At the r²SCAN+rVV10 level, BiInO2 (space group P63/mmc) shows a shear modulus of 42 GPa and a Young's modulus of 113 GPa.
At the DFT-r2SCAN level, YMnO4 (space group I41/amd) shows a shear modulus of 51 GPa and a Young's modulus of 136 GPa.
At the DFT-r2SCAN level, Sc5Co2Pd4Sn2Sb3 (space group I-4m2) shows a shear modulus of 53 GPa and a Young's modulus of 137 GPa.
According to DFT-PBEsol, ScPd2Al4 (space group R-3m) has a shear modulus of 59 GPa and a Young's modulus of 152 GPa.
At the DFT-r2SCAN level, perovskite BaZrS3 shows a shear modulus of 36 GPa and a Young's modulus of 94 GPa. In the lab, BaZrS3 (Pnma) shows a Young's modulus of 84.2 GPa (single crystal, nanoindentation).
At the r²SCAN+rVV10 level, Rb12GaGe4NbS18 (space group Cm) shows a shear modulus of 8 GPa and a Young's modulus of 20 GPa.
At the r²SCAN+U level, NiVO(AsO4) (space group C2/c) shows a shear modulus of 74 GPa and a Young's modulus of 189 GPa.
At the DFT-r2SCAN level, ZrNb3Fe4Sb4 (space group P-43m) shows a shear modulus of 84 GPa and a Young's modulus of 213 GPa.